How well do first-principles methods describe C3H14AgClN6OS3 (P-1)?

Volume. Calculations give 10.82 Å³/atom with r2SCAN+rVV10. Experiment gives 11.14 Å³/atom (100 K, diffraction).